Calculated properties

## NbPt2SeTe5 (P3m1)
LDA results
D(E) averaged from about 0.2 eV below to about 0.2 eV above E_F: 0.553 states/eV per atom

## SnGe5 (Imm2)
r²SCAN results
D(E) averaged from about 0.2 eV below to about 0.2 eV above E_F: 0.009 states/eV per atom

## antifluorite Rb2Se (Fm-3m)
PBE0 results
calculated lowest direct band-gap energy E_dir: 3.941 eV

## zinc-blende GaN (F-43m), -1.5% uniaxial strain along [111]
PBE results
cell volume per atom: 11.7 Å³/atom
observed: unstrained GaN (P63mc): volume 11.52 Å³/atom (diffraction)

## PbZrO2Se (P4/mmm)
HSE03 results
calculated lowest direct band-gap energy E_dir: 1.438 eV

## TaRu6N7 (R-3)
PBEsol results
formation energy: 0.30 eV atom⁻¹

## MgZnAl4O8 (Cm), -1.5% (001) biaxial strain
PBE results
harmonic mean of the directional hole effective masses: 3.409 m₀
E(ε) − E(0): 3.925 meV atom⁻¹
average in-plane stress (tensile positive): -4.000 GPa

## alpha-LiAlO2 (R-3m), +1% biaxial strain in the (11-20) plane, other dimensions held
LDA results
calculated energy band gap: 6.57 eV

## Si2C3 (R3m), at 1.5 GPa
rev-vdW-DF2 results
D(E) averaged from about 0.2 eV below to about 0.2 eV above E_F: 0.175 states/eV per atom

## NbW3C2N2 (Pmm2)
PET-OMat-S (machine-learned potential) results
cell volume per atom: 10.7 Å³/atom

## CsVI3 (P6_3/mmc), ferromagnetic (10-10) sheets with alternating magnetization
PBEsol results
largest local magnetic moment (spin contribution): 2.564 μ_B
energy difference E − E_FM (reference initialized as FM): -0.35 meV per V atom
observed: CsVI3 (CsNiCl3 type, P63/mmc): ordered moment 1.6 μB (for V, extrapolated to 0 K)

## Pd4Ni3 (R-3m), +1% biaxial strain in the (0001) plane
PBEsol results
D(E) averaged from about 0.2 eV below to about 0.2 eV above E_F: 1.617 states/eV per atom
spin polarisation near the Fermi level: -69.00 %
largest local magnetic moment (spin contribution): 0.919 μ_B
E(ε) − E(0): 2.933 meV atom⁻¹
average in-plane stress (tensile positive): 3.523 GPa

## Al6C3As2 (R-3m)
PBE results
D(E) averaged from about 0.4 eV below to about 0.4 eV above E_F: 0.134 states/eV per atom

## Cu2CdSnO4 (P-3m1), at 20 GPa
PBEsol results
magnetization M: 0.06 μB/atom

## SnSi3Ge4 (Amm2), -3% biaxial strain in the (001) plane
CHGNet 0.3.0 (machine-learned potential) results
remark: without LO-TO splitting
highest-frequency Γ mode without LO–TO splitting: 290 cm⁻¹

## InGaAsSb (Pmm2)
mBJ results
remark: doubtful: the gap is so narrow that the bands may be crossed or inverted
calculated lowest direct band-gap energy E_dir: 0.075 eV

## W2In2BC (Amm2)
PBE results
D(E) averaged from about 0.2 eV below to about 0.2 eV above E_F: 0.466 states/eV per atom

## Ga2BAsSb2 (Imm2)
PET-OMat-S (machine-learned potential) results
compression modulus: 60 GPa

## Ba2AlTaO6 (P4/mmm)
LDA results
density ρ: 7.659 g/cc
mean nearest-neighbour (NN) spacing: 2.119 Å
a: 3.976 Å
lattice constant c: 7.934 Å
⟨d_NN⟩ (Ba site, 12-fold coordination): 2.814 Å

## Ca3ZnO4 (R-3m)
PBEsol results
remark: doubtful: it includes the strain energy of another functional's geometry
ΔE relative to Imm2: -80.92 meV atom⁻¹

## NbS2, two-dimensional (2D) nanosheet, biaxially strained in plane by +6%
MACE-MPA-0 (machine-learned potential) results
E(ε) − E(0): 67.75 meV atom⁻¹
average in-plane stress (tensile positive): 5.377 N/m

## HfSi3C4 (P3m1)
GFN1-xTB (tight binding) results
remark: doubtful
harmonic mean of the directional hole effective masses: 3.570 m₀

## VW2GeSi5 (I4mm)
PET-OMat-S (machine-learned potential) results
Hill shear modulus: 143.5 GPa
E_VRH: 343.6 GPa
second-order elastic constant C11: 318.5 GPa
second-order elastic constant C12: 148.7 GPa
second-order elastic constant C13: 94.03 GPa
second-order elastic constant C33: 391.1 GPa

## L12 TiAl3 (Pm-3m)
WC results
cell volume per atom: 15.5 Å³/atom